Task: estimate the r2SCAN result for a tin-for-aluminum substitution (site 2 of 2) in Ga2Al2BAs5 (space group R3m) (1 of 8 replaced).
Answer: lattice parameter a 3.923 Å, unit cell dimension c 48.13 Å, average nearest-neighbor distance at the 4-coordinate dopant site 2.591 Å and per-atom volume change ΔV/V0 1.557 %

As measured, Ag (P63/mmc) has a = 2.93, c = 4.79 Å (diffraction). As measured, Ag (Fm-3m) has a density of 10.49 g/cm³ (at STP).
Task: estimate the r2SCAN result for hcp Ag (space group P63/mmc).
Answer: lattice parameter a 2.910 Å, unit cell dimension c 4.737 Å, ρ_calc 10.31 g/cm^3, average distance from each atom to its closest neighbor 2.904 Å and Ag–neighbour distance averaged over the 12 closest atoms 2.907 Å

Measurements on WSe2 (P63/mmc) find a = 3.289, c = 12.988 Å.
Task: estimate the rVV10 result for 2H-WSe2.
Answer: lattice parameter a 3.352 Å and unit cell dimension c 13.18 Å

Task: estimate the r2SCAN result for an antimony-for-phosphorus substitution (6-fold site) in HfCr6P4 (space group P-6m2) (1 of 12 replaced) (remark: doubtful).
Answer: lattice parameter a 7.128 Å, unit cell dimension c 3.421 Å, average nearest-neighbor distance at the 6-coordinate dopant site 2.607 Å and per-atom volume change ΔV/V0 11.64 %

Experiment gives ScNi2 (Fd-3m) a = 6.926 Å (diffraction).
Task: estimate the r2SCAN result for cubic Laves phase ScNi2.
Answer: lattice parameter a 6.848 Å

Q: What does r2SCAN give for an arsenic-for-selenium substitution (site 3 of 5) in Cd6Se5Te (space group Pm) (1 of 10 replaced)?
A: The lattice parameter a is 7.500 Å, the lattice constant b is 4.392 Å, the unit cell dimension c is 10.85 Å, the average nearest-neighbor distance at the 4-coordinate dopant site is 2.605 Å and the per-atom volume change ΔV/V0 is -0.370 %.

Q: What does r2SCAN give for Ga substituting for B in SrIr2B2 (space group Fddd) (1 in 12)?
A: The lattice parameter a is 6.099 Å, the lattice constant b is 9.494 Å, the unit cell dimension c is 10.89 Å, the average nearest-neighbor distance at the 4-coordinate dopant site is 2.377 Å and the per-atom volume change ΔV/V0 is 3.065 %.

As measured, Ag3SI (R3) has a = 6.883, c = 8.43 Å (diffraction).
Task: estimate the r2SCAN result for Ag3SI (space group R3).
Answer: lattice parameter a 6.918 Å and unit cell dimension c 8.551 Å

Q: What does PBEsol give for BaSrSn2Se4 (space group P2/m)?
A: The lattice parameter a is 7.577 Å, the lattice constant b is 4.370 Å and the unit cell dimension c is 7.610 Å.

Task: estimate the r2SCAN result for SrAg6As2 (space group P4/mmm).
Answer: lattice parameter a 4.246 Å and unit cell dimension c 10.01 Å

Q: What does r2SCAN give for Sc2GeSe (space group R-3m)?
A: The lattice parameter a is 3.874 Å and the unit cell dimension c is 19.30 Å.

Q: What does r²SCAN+D3(BJ) give for Hf2TaS3Te3 (space group Cm)?
A: The lattice parameter a is 14.36 Å, the lattice constant b is 3.682 Å, the unit cell dimension c is 9.498 Å, the ρ_calc is 7.237 g/cm^3, the average distance from each atom to its closest neighbor is 2.604 Å and the β (conventional cell) is 111.7 degrees.

Q: What does r2SCAN give for an iron-for-ruthenium substitution (site 1 of 3) in Ca2Ru3CoGe4 (space group P-4m2) (1 of 9 replaced)?
A: The lattice parameter a is 4.140 Å, the unit cell dimension c is 10.15 Å, the average nearest-neighbor distance at the 4-coordinate dopant site is 2.305 Å and the per-atom volume change ΔV/V0 is -0.980 %.

Q: What does HSE06 give for NaLiZnSe2 (space group C2/m)?
A: The lattice parameter a is 13.93 Å, the lattice constant b is 4.079 Å, the unit cell dimension c is 9.986 Å, the ρ_calc is 3.745 g/cm^3, the average distance from each atom to its closest neighbor is 2.600 Å and the β (conventional cell) is 127.7 degrees.

Q: What does r2SCAN give for a bismuth-for-antimony substitution (site 1 of 2) in Ti11Sb5 (space group C2) (1 of 10 replaced)?
A: The lattice parameter a is 11.81 Å, the lattice constant b is 10.52 Å, the unit cell dimension c is 5.363 Å, the average nearest-neighbor distance at the 10-coordinate dopant site is 2.868 Å and the per-atom volume change ΔV/V0 is 0.731 %.

Experimentally, Ca2AgSi3 (Fmmm) has a = 8.315, b = 14.391, c = 8.646 Å (on the paper's own axes).
Q: What does r2SCAN give for Ca2AgSi3 (space group Fmmm)?
A: The lattice parameter a is 8.295 Å, the lattice constant b is 8.657 Å and the unit cell dimension c is 14.35 Å.

Q: What does r2SCAN give for KInP (space group C2/m)?
A: The lattice parameter a is 10.96 Å, the lattice constant b is 4.229 Å and the unit cell dimension c is 7.689 Å.

Task: estimate the r2SCAN result for a cadmium-for-gallium substitution (site 4 of 5) in InGa5P4As2 (space group Cm) (1 of 15 replaced).
Answer: lattice parameter a 14.83 Å, lattice constant b 3.930 Å, unit cell dimension c 9.479 Å, average nearest-neighbor distance at the 4-coordinate dopant site 2.572 Å and per-atom volume change ΔV/V0 1.001 %

Q: What does r²SCAN+D3(BJ) give for substitutional nitrogen in black P (space group Cmce) (1 of 24 replaced)?
A: The lattice parameter a is 3.242 Å, the lattice constant b is 10.59 Å, the unit cell dimension c is 4.414 Å, the average nearest-neighbor distance at the 3-coordinate dopant site is 1.781 Å and the per-atom volume change ΔV/V0 is -2.057 %.

In experiments on ZnSnO3 (R3c), a = 5.262, c = 14.003 Å (powder).
Q: What does PBEsol give for LN-type ZnSnO3?
A: The lattice parameter a is 5.286 Å, the unit cell dimension c is 14.03 Å, the ρ_calc is 6.812 g/cm^3, the average distance from each atom to its closest neighbor is 2.010 Å and the Zn–neighbour distance averaged over the 3 closest atoms is 1.999 Å.

Task: estimate the r2SCAN result for Pd substituting for Si in HfNi2Si2 (space group I4/mmm) (25% Pd).
Answer: lattice parameter a 3.724 Å, unit cell dimension c 10.01 Å, average nearest-neighbor distance at the 5-coordinate dopant site 2.444 Å and per-atom volume change ΔV/V0 4.022 %

Task: estimate the rVV10 result for an antimony-for-tellurium substitution (site 2 of 3) in Ti2Pt2Se5Te3 (space group P3m1) (1 of 9 replaced).
Answer: lattice parameter a 3.844 Å, unit cell dimension c 22.82 Å, average nearest-neighbor distance at the 3-coordinate dopant site 2.674 Å and per-atom volume change ΔV/V0 -0.368 %

Q: What does r2SCAN give for Zn3AsBr2I (space group Pm)?
A: The lattice parameter a is 6.702 Å, the lattice constant b is 4.158 Å and the unit cell dimension c is 7.341 Å.

Task: estimate the r2SCAN result for Hg substituting for Ga (site 5 of 6) in Ga6NP3As2 (space group Pm) (1 in 12).
Answer: lattice parameter a 6.635 Å, lattice constant b 3.821 Å, unit cell dimension c 9.384 Å, average nearest-neighbor distance at the 4-coordinate dopant site 2.506 Å and per-atom volume change ΔV/V0 2.333 %